DFT results

At the mBEEF level, CsKS in F-43m, #216 shows a V/N of 40.9 Å^3/atom.
According to r²SCAN, SiGe7 in P-4m2, #115 (8 GPa) has a V/N of 20.6 Å^3/atom.
At the GGA-PBEsol level, B2 RuAl in Pm-3m shows a V/N of 13.2 Å^3/atom. Measurements on RuAl (Pm-3m) find a volume of 13.39 Å³/atom (diffraction).
At the GFN1-xTB (tight binding) level, SnGe2Si5 in P-42m, #111 (uniaxial strain ∥ [001]: +1%) shows a V/N of 23.7 Å^3/atom.